Calculated properties

Q: What does SevenNet-0 (machine-learned potential) give for Cu2CdPbSTe3 in Cm?
A: The Voigt–Reuss–Hill shear modulus is 7.75 GPa, the Hill Young's modulus E_H is 21.82 GPa, the ν_H is 0.408, the polycrystalline longitudinal sound velocity is 2.904 km s⁻¹, the S-wave velocity of the polycrystalline material is 1.143 km s⁻¹ and the θ_D from the mean sound velocity is 123.9 K.

Task: estimate the HSE12 result for Ra2SrSeS2 in C2/c (remark: doubtful: it includes the strain energy of another functional's geometry).
Answer: ΔH_mix relative to Ra2SrS3 (Immm) and Ra2SrSe3 (Immm) 6.080 meV per atom

Task: estimate the DFT (PBEsol) result for MgHgZn2Te4 in I-42m.
Answer: c13 37.01 GPa, c33 61.52 GPa, c44 22.99 GPa, ν_H 0.328, polycrystalline longitudinal sound velocity 3.381 km s⁻¹ and S-wave velocity of the polycrystalline material 1.711 km s⁻¹

Q: What does PET-OMAD-S (machine-learned potential) give for AuVO3 in Cm (remark: without LO-TO splitting)?
A: The highest phonon wavenumber at q = 0 (without LO–TO splitting) is 993 1/cm.

Q: What does HSE06 hybrid DFT give for LiF (lithium fluoride) in P63/mmc?
A: The average volume per atom is 9.4 Å³ per atom.
Measurements on LiF (Fm-3m) find a volume of 8.17 Å³/atom (diffraction).

Q: What does DFT (PBEsol) give for Sc2InAl2GaN6 in Pm?
A: The average volume per atom is 10.2 Å³ per atom.

Q: What does HSE06 hybrid DFT give for RbTl2TaO4 in Cm?
A: The ⟨d_NN⟩ (Rb site, 4-fold coordination) is 2.876 Å.

Task: estimate the MACE-MPA-0 (machine-learned potential) result for HfZrSn in P4/nmm.
Answer: bulk modulus B 103 GPa

Q: What does rSCAN give for CeFeGe3 in I4mm (ε = +2% along [001], all other strain components zero)?
A: The E(ε) − E(0) is 3.224 meV per atom and the σ_uniaxial (tensile > 0) is 3.513 GPa.

Task: estimate the DFT (PBEsol) result for MgAg2SiSe4 in I-42m.
Answer: average volume per atom 24.6 Å³ per atom

Task: estimate the optPBE-vdW result for ZrVMo in P3m1.
Answer: ρλ perpendicular to the c-axis 9.129 10⁻¹⁶ Ω m² and ρ × λ parallel to the c axis 6.320 10⁻¹⁶ Ω m²

Task: estimate the WC result for cristobalite-like GeSe2 in I-42d.
Answer: m_h* (harmonic average over directions) 0.368 m₀

Q: What does r2SCAN-L give for Cs3AuI2 in I4/mmm?
A: The average volume per atom is 55.3 Å³ per atom.

Q: What does PET-MAD-S 1.6 (machine-learned potential) give for Sc3InAl2N6 in Pmmm (remark: without LO-TO splitting)?
A: The highest phonon wavenumber at q = 0 (without LO–TO splitting) is 739 1/cm.

Task: estimate the LAK result for AgLaYAl in F-43m.
Answer: average volume per atom 27.6 Å³ per atom

Q: What does r2SCAN meta-GGA give for Ti2TaMo3 in Cmmm?
A: The average volume per atom is 16.0 Å³ per atom.

Task: estimate the DFT-LDA result for HfWS2Te2 in P3m1.
Answer: heat of formation -0.73 eV/atom

Task: estimate the DFT-LDA result for CsCu3S2 in C2/m.
Answer: average volume per atom 18.0 Å³ per atom

Q: What does PET-OMAD-S (machine-learned potential) give for CaTi2Ga4 in I4/mmm?
A: The lowest optical phonon frequency at Γ (imaginary shown as negative) is 106.8 1/cm.

Task: estimate the r2SCAN meta-GGA result for CrMn2Pd in Fm-3m.
Answer: net magnetic moment μ 3.10 μB/atom

Task: estimate the PET-OMAD-S (machine-learned potential) result for Sc2InN3 in Immm (remark: without LO-TO splitting).
Answer: highest phonon wavenumber at q = 0 (without LO–TO splitting) 543 1/cm

Q: What does PET-OMAD-S (machine-learned potential) give for Ba2NiPdO6 in P3m1 (remark: doubtful)?
A: The average volume per atom is 13.8 Å³ per atom.

Task: estimate the r2SCAN meta-GGA result for CdInSbTe in R3m.
Answer: lowest optical phonon frequency at Γ (imaginary shown as negative) 31.14 1/cm

Task: estimate the r2SCAN meta-GGA result for BaSr5Ga6 in Cm.
Answer: heat of formation -0.48 eV/atom